PBE run on TiSiC2 in P3m1 (remark: doubtful) finished: static dielectric constant = 23.0
PBE run on ordered HfTa1.5Nb0.5C3 in Cm finished: density of states within about 0.4 eV of the Fermi level = 0.299 states/eV per atom
r2SCAN run on Cu2NiO4 in I4_1/a finished: density of states within about 0.4 eV of the Fermi level = 0.448 states/eV per atom
PBE run on WMoRu6 in P-6m2, -1.5% uniaxial strain along [1-100] finished: volume = 14.2 Å³ per atom
PBEsol run on Al2O6PbSr in P4/mmm finished: volume = 10.7 Å³ per atom
LDA run on Ti3Mn3InSb in Amm2 (remark: doubtful) finished: magnetic moment = 0.52 μB per atom
MACE-MPA-0 (machine-learned potential) run on CoFe15 in Pm-3m finished: volume = 11.9 Å³ per atom
optB88-vdW run on ordered Sc0.5Ga0.5N in R-3m finished: volume = 10.6 Å³ per atom
rigid-ion Morse (force field) run on Ba2O6SnZr in Fm-3m, at 8 GPa finished: volume = 13.8 Å³ per atom
PBE run on As2Ga3P in P3m1, +1% biaxial strain in the (0001) plane finished: energy relative to the unstrained cell = 2.159 meV/atom, mean in-plane stress, positive in tension = 1.495 GPa
PBE run on FeBi in Cmcm (remark: not the ground state) finished: magnetic moment = 0.00 μB per atom
LDA run on Co3Ir in Cmmm, +3% biaxial strain in the (001) plane finished: magnetic moment = 1.21 μB per atom
PBE+D3(BJ) run on CuAu-ordered GaInSb2 in P-4m2 finished: calculated band gap = 0.00 eV; vs measured: Ga0.5In0.5Sb (alloy, F-43m): band gap = 0.43 eV
optB88-vdW run on Fe3Co2Pd in P4/mmm (remark: doubtful: it includes the strain energy of another functional's geometry) finished: formation energy = -0.01 eV per atom
optB88-vdW run on niobium disulfide in P-3m1 (remark: without LO-TO splitting) finished: highest zone-center phonon = 383 cm⁻¹; vs measured: NbS2 (3-layer polytype, R3m): highest zone-centre phonon = 450 cm⁻¹ (Raman spectroscopy)
PBE run on CuMg3O4 in P2/m finished: mean distance from the Cu site to its 6 nearest neighbours = 2.141 Å
PBE run on NiSe2Zn in R-3m finished: lattice constant a = 3.631 Å, lattice constant c = 18.28 Å, density = 6.732 g/cm³, mean distance to the nearest neighbour = 2.543 Å, shortest distance from Zn to its first shell of neighbours = 2.700 Å, longest distance from Zn to its first shell of neighbours = 2.700 Å
RPBE run on cubic double perovskite BYNO, +0.5% biaxial strain in the (111) plane finished: energy relative to the unstrained cell = 0.416 meV/atom, mean in-plane stress, positive in tension = 1.078 GPa
PBEsol run on InGaPAs in R3m finished: formation energy = -0.22 eV per atom
PBEsol run on Pb2TeSeO6 in Pm, -3% uniaxial strain along [010] finished: mean transverse strain = 0.861 %
TPSS run on O6Pb2TaTi in P4/mmm, +1% uniaxial strain along [100] (remark: doubtful) finished: largest spin moment on one atom = 0.439 μB
PET-OMat-S (machine-learned potential) run on indium phosphide in I4/mcm finished: formation energy = 0.25 eV per atom; vs measured: InP (F-43m): formation enthalpy = -88.7 kJ/mol (298 K)
PBEsol run on Hg2MgS2Se in P3m1 finished: formation energy = -0.56 eV per atom
PBE+U run on GdYFe2O6 in Pmc21 finished: volume = 11.7 Å³ per atom